Calculated properties

formula & space group & case & theory & remark & result & observed \\
\hline
Li₄Pd₂AgAl & R-3m & - & DFT (PBEsol) & - & calculated density 5.767 g/cm^3; mean nearest-neighbour (NN) spacing 2.549 Å; a-axis length 4.237 Å; c-axis lattice parameter 20.86 Å; average of the 14 shortest interatomic distances from the Pd site 2.777 Å & - \\
CsCl-type LuAg & - & - & MACE-MPA-0 (machine-learned potential) & - & volume per atom 22.7 A^3/atom & - \\
sodium lanthanum sulfide (NaLaS₂) & R-3m & 4.5 GPa & MACE-MPA-0 (machine-learned potential) & - & elastic stiffness c44 32.08 GPa & - \\
2H delafossite cuprous aluminate & - & -1.2% (0001) biaxial strain & PET-OMat-S (machine-learned potential) & without LO-TO splitting & highest phonon wavenumber at q = 0 (without LO–TO splitting) 828 cm^-1 & unstrained CuAlO2 (delafossite, R-3m): highest zone-centre phonon = 767 cm⁻¹ (powder, Raman spectroscopy) \\
ZrCl4 & P2/c & +1.5% biaxial strain in the (010) plane, other dimensions held & PBE+D3(BJ) & - & low-frequency dielectric constant 6.0 & - \\
ordered W₀.₅Mo₀.₅O₃ & Pmm2 & 10 GPa & DFT (PBE) & - & theoretical band gap 0.25 eV & - \\
L10-ordered iron platinum & - & - & r2SCAN meta-GGA & - & net magnetic moment μ 1.78 μB per atom & net moment = 1.7 μB/atom \\
Re₃N & P-6m2 & - & DFT (PBE) & - & theoretical band gap 0.00 eV & - \\
ordered Sn₀.₂Si₀.₃Ge₀.₅ & Imm2 & - & r2SCAN meta-GGA & - & directionally averaged hole effective mass (harmonic mean) 0.097 mₑ & - \\
Pb₂Si₄C₃Ge₃ & P3m1 & - & DFT (PBE) & - & electronic density of states near the Fermi level (within about 0.4 eV) 0.203 states/eV per atom & - \\
Y4As2O3 & P-6m2 & - & MACE-MPA-0+D3(BJ) (machine-learned potential) & - & lowest optical-branch frequency at the BZ center (negative for an imaginary mode) -94.15 cm^-1 & - \\
ordered AlP₀.₅As₀.₅ & P3m1 & - & DFT (PBEsol) & - & volume per atom 21.6 A^3/atom & - \\